1T-HfSe2 [P-3m1] / DFT-LDA / theoretical electronic band gap 0.3 eV [measured: band gap 1.22 eV (CdI2-type layered hexagonal, single crystal, 300 K, optical absorption)]
K2PbCl6 [P-3m1] / HISS+SOC / theoretical electronic band gap 3.3 eV
CaBe<sub>2</sub>As<sub>2</sub> [P-3m1, trigonal] / HSE06 hybrid DFT / theoretical electronic band gap 1.3 eV
Ca<sub>4</sub>MgZnO<sub>6</sub> [C2/m, monoclinic] / DD-RSH-CAM / theoretical electronic band gap 6.9 eV
VTiWSi6 [P2], on the lattice of ZrTiWSi6 / HSE06 hybrid DFT / theoretical electronic band gap 0.0 eV
YIn<sub>5</sub>O<sub>9</sub> [Cm, monoclinic] / r²SCAN+D3(BJ)-ATM / theoretical electronic band gap 1.8 eV
SnGe<sub>2</sub>Si<sub>2</sub> [R3m, rhombohedral] / DFT-LDA / theoretical electronic band gap 0.0 eV
BaTeF<sub>6</sub> [Fm-3m, cubic] / HSE06 hybrid DFT / theoretical electronic band gap 5.7 eV
SrZrP<sub>2</sub>O<sub>8</sub> [P-3, trigonal] / vdW-DF3-opt1 (remark: doubtful: this method may have relaxed the cell to another structure than the given one) / theoretical electronic band gap 4.3 eV
Sc<sub>3</sub>InN<sub>4</sub> [I4/mmm, tetragonal], +1% uniaxial strain along [001] / HSE06 hybrid DFT / theoretical electronic band gap 1.6 eV
Mg<sub>2</sub>Zn<sub>2</sub>S<sub>3</sub>Se [P3m1, trigonal] / DD-PBE0 / theoretical electronic band gap 3.4 eV
Cs<sub>2</sub>Pb<sub>2</sub>O<sub>3</sub> [R-3m, rhombohedral] / r2SCAN meta-GGA / theoretical electronic band gap 1.6 eV
CsBi<sub>2</sub>F<sub>7</sub> [Cmmm, orthorhombic], -0.75% uniaxial strain along [001] / HSE06 hybrid DFT / theoretical electronic band gap 4.9 eV
BaCaBiTaO<sub>6</sub> [Cm, monoclinic], on the lattice of BaSrBiTaO6 / DFT (PBEsol) / theoretical electronic band gap 2.6 eV
Li<sub>2</sub>Tl<sub>2</sub>STe<sub>3</sub> [C2, monoclinic], +1% biaxial strain in the (001) plane / DD-r²SCANH+SOC / theoretical electronic band gap 1.4 eV
WMoIrPt [Pmmm, orthorhombic] / vdW-DF-cx / theoretical electronic band gap 0.0 eV
InWN<sub>3</sub> [R3c, rhombohedral], on the lattice of YWN3 / DD-r²SCANH / theoretical electronic band gap 2.1 eV
GaAl<sub>2</sub>P<sub>3</sub> [I-4m2, tetragonal] / HSE06 hybrid DFT / theoretical electronic band gap 2.3 eV
Mg<sub>2</sub>Ta<sub>2</sub>O<sub>7</sub> [C2/m, monoclinic] / HSE06 hybrid DFT / theoretical electronic band gap 5.7 eV
Cu<sub>2</sub>ZnSnSe<sub>3</sub>Te [Cm, monoclinic], -1.2% biaxial strain in the (001) plane / r2SCAN meta-GGA / theoretical electronic band gap 0.0 eV
Zr<sub>3</sub>SnH [Pm-3m, cubic], on the lattice of Ti3SnH / HSE06 hybrid DFT / theoretical electronic band gap 0.0 eV
TiSiTa<sub>2</sub>C<sub>4</sub> [P2/m, monoclinic] / r2SCAN meta-GGA / theoretical electronic band gap 0.0 eV
NbTi<sub>2</sub>Mo [Fm-3m, cubic] / HSE06 hybrid DFT / theoretical electronic band gap 0.0 eV
Ag2ZnIn [I-4m2] / r2SCAN meta-GGA / theoretical electronic band gap 0.0 eV